monoclinic HfTi3C2N2 (Pm), point defect Zr_{Ti} (site 3 of 3), 1 out of 12 by PET-OMat-S (machine-learned potential) → substitution energy 0.28 eV
vacancy-ordered double perovskite rubidium hexachlorostannate (Fm-3m) by MS2 (remark: doubtful: it includes the strain energy of another functional's geometry) → energy of formation -1.66 eV per atom [lab value: formation enthalpy = -1529 kJ/mol, or -1.761 eV/atom (powder, 298 K, solution calorimetry)]
rhombohedral Zn2SnSiO6 (R-3) by rigid-ion Morse (force field) → elastic constant C44 39.63 GPa, highest zone-centre vibration of the computed cell 857.0 cm⁻¹, Poisson's ratio (Hill average) 0.336, longitudinal speed of sound in a polycrystal 5.490 km/s, transverse speed of sound in a polycrystal 2.727 km/s, elastic Debye temperature 418.5 K
trigonal Al2AsSb (P3m1) by PET-OMat-S (machine-learned potential) → volume 26.8 Å³ per atom
fluorite europium(II) fluoride, point defect Y_{Eu}, dopant: Y, 25% by LAK → density of states within about 0.4 eV of the Fermi level 0.122 states/eV per atom, spin polarisation near the Fermi level 56.47 %, net spin moment of the cell 21.96 μB, largest spin moment on one atom 6.563 μB
beta-Si3N4 (P63/m) by WC (remark: doubtful: it includes the strain energy of another functional's geometry) → energy of formation -1.16 eV per atom [lab value: formation enthalpy = -828 kJ/mol (powder, 298.15 K, fluorine combustion calorimetry)]
rucklidgeite (PbBi2Te4) by LDA (VWN) → calculated band gap 0.51 eV [lab value: band gap = 0.23 eV (an indirect gap, at 17 K, by angle-resolved photoemission, on a single crystal)]
orthorhombic In2Al3P5 (Imm2), (100) face, d_slab = 4.0 Å by DFT-PBEsol → calculated smallest direct gap 1.975 eV
alpha-NaFeO2-type potassium bismuth sulfide by DFT (r2SCAN) → energy of formation -0.95 eV per atom
HfWCN (P3m1) by LAK → density of states within about 0.4 eV of the Fermi level 0.375 states/eV per atom
trigonal Ba3SnRu2O9 (P-3m1) by DFT-PBEsol → density of states within about 0.4 eV of the Fermi level 0.361 states/eV per atom, spin polarisation near the Fermi level -2.52 %, energy of mixing from BaSnO3 and BaRuO3 in the Pm-3m structure 24.11 meV/atom
trigonal In4Se3S (P3m1), point defect V_{In}⁰ (site 2 of 4), supercell size: 32 atoms, reference: pure elements by DFT (LDA) (remark: doubtful: it includes the strain energy of another functional's geometry) → defect formation energy 2.58 eV
monoclinic LiNbO3 (lithium niobate) (C2/c), (001) face, d_slab = 19.6 Å by SevenNet-0 (machine-learned potential) → surface energy 1.68 J/m²
anti-Th3P4-type La4Sb3 by DFT-PBEsol → lattice constant a 9.570 Å [lab value: a = 9.63 Å (diffraction)]
monoclinic GeSi2N4 (P21/m), point defect Ga_{Si} (site 1 of 2), 1 out of 8 by DFT-PBE (remark: doubtful: the moment doesn't fit the electron count, so bands are partly filled on this k-mesh) → calculated widest gap near the Fermi level 3.450 eV, calculated gap between filled and empty levels 0.000 eV
cubic silver oxide (Pn-3m), (111) face, d_slab = 5.4 Å by DFT (LDA) → electron affinity 5.01 eV